{"formula": "HfTi4N5", "sg": "R-3m", "case": "neutral N vacancy (site 2 of 3), 40-atom cell", "xc": "r2SCAN", "average displacement of first-nearest-neighbor atoms away from the defect site [angstrom]": 0.033, "maximum displacement of a host atom from its unrelaxed position [angstrom]": 0.062}
{"formula": "HfGeO4", "sg": "Cmmm", "xc": "PBE", "directionally averaged hole effective mass (harmonic mean) [mₑ]": 1.728, "highest Γ-point phonon frequency of the simulation cell [cm⁻¹]": 773.9}
{"formula": "monoclinic HfO2", "sg": "P21/c", "case": "(010) surface, 10.3 Å film", "xc": "RPBE", "remark": "doubtful: it includes the strain energy of another functional's geometry", "γ_surf [J m⁻²]": 2.4}
{"formula": "SnGeSi", "sg": "Ima2", "case": "(100) slab, 8.2 Å thick hydrogen-passivated film", "xc": "RPBE", "electron affinity [eV]": 3.4}
{"formula": "PtCs2C2", "sg": "P-3m1", "case": "(11-20) slab, 5.6 Å thin film", "xc": "PBEsol", "calculated band gap [eV]": 0.7}
{"formula": "Ba2Te3", "sg": "I41md", "xc": "optB88-vdW", "remark": "doubtful: the gap is so narrow that the bands may be crossed or inverted", "calculated band gap [eV]": 0.1}
{"formula": "Ga4TeSe3", "sg": "P3m1", "case": "As incorporated on the Se sublattice (As_Se) (site 2 of 3), doped with 8.33% arsenic", "xc": "PBE+D3(BJ)", "unit-cell parameter a [angstrom]": 3.863, "average of the 3 shortest interatomic distances from the doping site [angstrom]": 2.434, "relative change in volume per atom [%]": -0.413}
{"formula": "gamma-P3N5", "case": "(100) slab, 3.9 Å thin film", "xc": "PBEsol", "work function Φ [eV]": 5.0}
{"formula": "MgSbSe3", "sg": "R-3", "case": "two-dimensional structure, 3-layer-thick film", "xc": "PBE+D3", "calculated lowest direct band-gap energy E_dir [eV]": 1.075}
{"formula": "HfZrSi2", "sg": "P21/m", "case": "(010) slab, 7.5 Å thin film", "xc": "r2SCAN", "density of electronic states g(E) within roughly 0.2 eV on either side of the Fermi level [states/eV per atom]": 0.406}
{"formula": "elpasolite InNaCs2Cl6", "case": "(110) slab, 14.8 Å thin film", "xc": "PBE", "calculated band gap [eV]": 2.9, "lab value": "bulk InNaCs2Cl6 (Fm-3m): optical gap = 4.9 eV (powder, UV-vis absorption)"}
{"formula": "GeSiO4", "sg": "Pmn21", "case": "(100) slab, 8.4 Å thin film", "xc": "HSE06@PBE", "electron affinity [eV]": 5.4}